Computed values

We ran DFT (r2SCAN) on InSnPS6 (space group R3) and found that its calculated VBM–CBM gap is 1.0 eV. When NaF5 (space group I41/amd) is calculated with evGW0@PBEsol, the calculated VBM–CBM gap is 2.2 eV. When ZrNCl (space group P4/nmm) is calculated with DFT (PBEsol), the calculated VBM–CBM gap is 2.2 eV. When ZrNCl (R-3m) is measured, the band gap is 2.5 eV. We ran MS2 on NiAs-type NbS (at 7.5 GPa) and found that its calculated VBM–CBM gap is 0.0 eV. We ran r²SCAN+rVV10 on Ge2Al2S5 (space group P-3m1) (with the lattice vectors of Ge2Ga2S5) and found that its calculated VBM–CBM gap is 0.0 eV. We ran hybrid DFT (HSE06) on Ti3Mo5 (space group P4/mmm) (under biaxial strain of +1.2% in the (110) plane) and found that its calculated VBM–CBM gap is 0.0 eV. We ran SCAN0 on NiAg2Mn2O6 (space group R3) (at 6 GPa) and found that its calculated VBM–CBM gap is 4.1 eV. When KAgCdS2 (space group P2/c) is calculated with hybrid DFT (HSE06), the calculated VBM–CBM gap is 2.9 eV. Experiment gives KAgCdS2 (alloy, P-3m1) a band gap of 1.92 eV (diffuse reflectance). We ran DFT (r2SCAN) on SrSbO3 (space group C2/m) (with the lattice vectors of SrBiO3) and found that its calculated VBM–CBM gap is 1.3 eV. We ran HISS on C20H16Br2 (space group P-1) (under biaxial strain of -1.5% in the (001) plane) and found that its calculated VBM–CBM gap is 4.5 eV. We ran DD-RSH-CAM+SOC on ThZrTiO6 (space group Cm) (+1.6% uniaxial strain parallel to [100]) and found that its calculated VBM–CBM gap is 6.4 eV. When K2TaNbO6 (space group Cm) (+1% uniaxial strain parallel to [001]) is calculated with DD-r²SCANH, the calculated VBM–CBM gap is 4.1 eV. When unstrained KTa0.5Nb0.5O3 (alloy) is measured, the band gap is 3.6 eV. When HfZrMo4O16 (space group C2) is calculated with hybrid DFT (HSE06), the calculated VBM–CBM gap is 4.3 eV. When Pb2Cd2SSe3 (space group R3m) is calculated with HISS+SOC, the calculated VBM–CBM gap is 1.2 eV. When Y6NiGe2 (space group P-62m) ((10-10)-plane biaxial strain: +2%, cell clamped out of plane) is calculated with hybrid DFT (HSE06), the calculated VBM–CBM gap is 0.0 eV. When Pt6AgAu (space group P4/mmm) (under biaxial strain of -1.5% in the (001) plane) is calculated with DFT (r2SCAN), the calculated VBM–CBM gap is 0.0 eV. When SnZrO3 (space group P4mm) (+1% uniaxial strain parallel to [110]) is calculated with DFT (PBEsol), the calculated VBM–CBM gap is 1.3 eV. We ran OFR2 on Cu3Ga2Sb (space group P4/mmm) and found that its calculated VBM–CBM gap is 0.0 eV. When V3Mo3Sb2 (space group R32) is calculated with DFT (PBEsol), the calculated VBM–CBM gap is 0.0 eV. We ran hybrid DFT (HSE06) on Sr2MnN2O8 (space group C2/m) (remark: doubtful: two programs disagree under PBEsol) and found that its calculated VBM–CBM gap is 3.4 eV. We ran HISS on NaLiTa2O6 (space group R3) (R3 configuration, 46% heteroatomic pairs) and found that its calculated VBM–CBM gap is 7.1 eV. We ran hybrid DFT (HSE06) on Co5Al4Sn (space group P4/mmm) and found that its calculated VBM–CBM gap is 0.0 eV. When β-WP2 (shear strain of +2.4% between the [100] and [001] directions) is calculated with hybrid DFT (HSE06), the calculated VBM–CBM gap is 0.0 eV. When unstrained WP2 (Cmc21) is measured, the band gap is 0 eV (a metal, no gap). We ran hybrid DFT (HSE06) on CsHgScF6 (space group P312) and found that its calculated VBM–CBM gap is 5.4 eV. We ran rVV10 on C10H8P3O6V (space group C2) and found that its calculated VBM–CBM gap is 0.6 eV. We ran r²SCAN+D3(BJ) on InSbSSe2 (space group P3m1) (-0.5% uniaxial strain parallel to [11-20]) and found that its calculated VBM–CBM gap is 0.6 eV. We ran WC on FeCoC (space group P2/m) (↑↑ spin arrangement) and found that its calculated VBM–CBM gap is 0.0 eV. We ran DFT (PBEsol) on Ga3In3As4Sb2 (space group P3m1) and found that its calculated VBM–CBM gap is 0.0 eV. When Zr6In2N (space group P4/mmm) is calculated with DFT (LDA), the calculated VBM–CBM gap is 0.0 eV. We ran hybrid DFT (HSE06) on NbZrAl4 (space group F-43m) and found that its calculated VBM–CBM gap is 0.0 eV. When Y4CNS2 (space group P2/m) ((001)-plane biaxial strain: +1.6%, cell clamped out of plane) is calculated with HSE03, the calculated VBM–CBM gap is 0.0 eV. We ran optB88-vdW on InAlO3 (space group R3c) and found that its calculated VBM–CBM gap is 2.6 eV.